DFT results

intermetallic Zr$_2$FeCo$_6$ (C2/m, #12) by r2SCAN meta-GGA -> plasma frequency ω$_p$ 3.01 eV, root-mean-square Fermi velocity 2.45 ×10⁵ m/s, ρ$_0$ × λ 16.3 ×10⁻¹⁶ Ω m², lowest free-carrier plasma energy 2.53 eV, largest principal value of ω$_p$ 3.34 eV, ρ × λ (best axis) 14.6 ×10⁻¹⁶ Ω m²
intermetallic LiRhPdIn (F$\bar{4}$3m, #216) by r2SCAN meta-GGA -> D(E$_F$) 0.26 per eV per atom
ThSiO4 (P21/c) by r2SCAN meta-GGA -> bulk/shear modulus ratio 2.29, P-wave velocity V$_P$ 6.00 km/s, transverse sound velocity 3.15 km/s, average sound velocity 3.52 km/s, Debye temperature 453 K, minimum phonon thermal conductivity 1.3 W m⁻¹ K⁻¹
Na2AgYCl6 (R3) by r2SCAN with spin–orbit coupling -> hole-band spin splitting 15 meV, spin-orbit-induced spin splitting in the conduction band 0.00 meV
intermetallic BaNiSn$_3$ (I4mm, #107) by r2SCAN meta-GGA -> real part of the relative permittivity at 633 nm -3.2, imaginary relative permittivity (2nk) at 633 nm 22
intermetallic AgAlSn (P2$_1$/m, #11) by r2SCAN meta-GGA -> C$_{44}$ 35.9 GPa, C$_{55}$ 15.5 GPa, C$_{66}$ 8.0 GPa, C$_{15}$ -0.4 GPa, C$_{25}$ -0.3 GPa, C$_{35}$ -0.5 GPa
Ti$_4$InC$_2$Te (P$\bar{6}$m2, #187) by r2SCAN meta-GGA -> volume 15 Å³/atom
tetragonal KCrF$_3$ by HSE06 hybrid DFT -> magnitude of the largest Cr magnetic moment within atomic spheres 3.11 μ_B [measured: KCrF3 (C2/m): ordered moment 3.34 μB (for Cr, at 10 K, by neutron diffraction, on a polycrystal)]
titanium niobium antimonide (Ti$_3$NbSb) (P$\bar{1}$, #2) by r2SCAN meta-GGA -> electric field gradient V$_{zz}$ at Sb 3.12 ×10²¹ V/m², antimony electric field gradient (EFG) asymmetry parameter 0.28, magnitude of e²qQ/h at the Sb site 40.9 MHz, highest Sb NQR frequency 12.1 MHz
Gd$_2$GeO$_5$ (P2$_1$/c, #14) by r2SCAN meta-GGA -> ∂E$_g$/∂p 32.4 meV/GPa, calculated derivative of the band gap with respect to ln V -3.30 eV, calculated change in the smallest direct energy gap per unit volumetric strain -3.30 eV, volume scaling exponent of the magnetic moment 0.01, bulk modulus −V(∂P/∂V) 102 GPa
calcium lanthanum zinc silicide (Ca$_2$LaZn$_2$Si$_2$) (R$\bar{3}$m, #166) by r2SCAN+rVV10 -> real part of the relative permittivity at 633 nm 2.8, imaginary relative permittivity (2nk) at 633 nm 15
potassium indium chloride (K$_4$InCl$_5$) (C2/m, #12) by r2SCAN+rVV10 -> shear modulus 9.4 GPa, E 24.7 GPa, Poisson's ratio (μ) 0.31, ρ 2.43 g cm⁻³, bulk modulus −V(∂P/∂V) 21.5 GPa, A^U 3.3
rutile CrO$_2$ (P4$_2$/mnm, #136) by r2SCAN+U -> unscreened plasma energy of the conduction electrons 2.06 eV, minimum unscreened plasma energy over polarizations 1.80 eV, lowest volume plasmon energy E$_p$ 10.31 eV, solar absorptance at zero transmittance 68 %, daylight transmission at 10 nm thickness 81 %, hyperbolic bandwidth 0.00 eV [measured: CrO2 (rutile, P42/mnm): plasma energy 2 eV (film, approximate, decoupled (unscreened) plasma energy, optical reflectivity)]
intermetallic MnPt$_3$Al (C2/c, #15) by r2SCAN meta-GGA -> calculated E$_g$ 0.0 eV
yttrium hafnium zirconium arsenide (Y$_2$HfZrAs$_4$) (P2/m, #10) by r2SCAN meta-GGA -> unscreened plasma energy of the conduction electrons 4.65 eV, minimum unscreened plasma energy over polarizations 4.44 eV, lowest volume plasmon energy E$_p$ 17.68 eV, solar absorptance at zero transmittance 55 %, daylight transmission at 10 nm thickness 42 %, hyperbolic bandwidth 0.00 eV
intermetallic Fe$_6$Pd$_5$Au (Immm, #71) by r2SCAN with spin–orbit coupling -> Au orbital moment for magnetization along the b axis 0.047 μ_B, orbital moment μ$_L$ of Au for spins parallel to the c axis 0.054 μ_B
sodium lead vanadium oxide (NaPbVO$_5$) (C2/c, #15) by r2SCAN with spin–orbit coupling -> hole-band spin splitting 0.00 meV, spin-splitting coefficient α$_{VB}$ 0.00 eV Å, spin-orbit-induced spin splitting in the conduction band 0.00 meV, conduction-band spin-splitting constant α 0.00 eV Å
intermetallic Ca$_2$Ag$_4$InGa$_3$ (P$\bar{4}$m2, #115) by r2SCAN meta-GGA -> electric field gradient V$_{zz}$ at Ca 0.94 ×10²¹ V/m², calcium electric field gradient (EFG) asymmetry parameter 0.13, magnitude of e²qQ/h at the Ca site 0.930 MHz, highest Ca NQR frequency 0.199 MHz, electric field gradient V$_{zz}$ at In -6.70 ×10²¹ V/m², indium electric field gradient (EFG) asymmetry parameter 0.00
rubidium uranium plutonium selenide (Rb$_2$UPu$_2$Se$_6$) (C2/m, #12) by r2SCAN+rVV10 -> magnetization 0.37 T
Ag5ZnGa4 (C2/m) by r2SCAN meta-GGA -> enthalpy of formation 0.1 eV per atom
Rb2SrZrSe4 (P2/m) by r2SCAN+rVV10 shifted to the HSE06 gap -> long-wavelength limit of the optical refractive index n$_∞$ 2.39, optical dielectric constant 5.72, refractive index at 589 nm 2.67, long-wavelength refractive-index anisotropy 0.209, birefringence value (Δn) at λ = 589 nm 0.346, energy at which direct absorption first reaches 1 per micrometre 1.84 eV
BaZn(BO$_3$)F (P$\bar{6}$, #174) by r2SCAN shifted to the HSE06 gap -> ordinary refractive index at 589 nm 1.70, index of refraction for c-polarized light (589 nm) 1.67
TaRu7 (P-6m2) by r2SCAN meta-GGA -> Ta 5d orbital occupancy per atom 3.8, Ta 5d-band center vs. E$_F$ (occupied states) -2.77 eV, Ru 4d orbital occupancy per atom 7.2, Ru 4d-band center vs. E$_F$ (occupied states) -2.90 eV
Ta2O5 (Pmmn) by HSE06 hybrid DFT -> calculated minimum direct band gap 4.53 eV, calculated band-gap energy (incl. SOC) 3.85 eV, calculated minimum direct band gap with spin-orbit coupling 4.47 eV [measured: Ta2O5 (Amm2): band gap 4.0 eV (powder, diffuse reflectance); Ta2O5 (phase not stated): band gap 4.0 eV]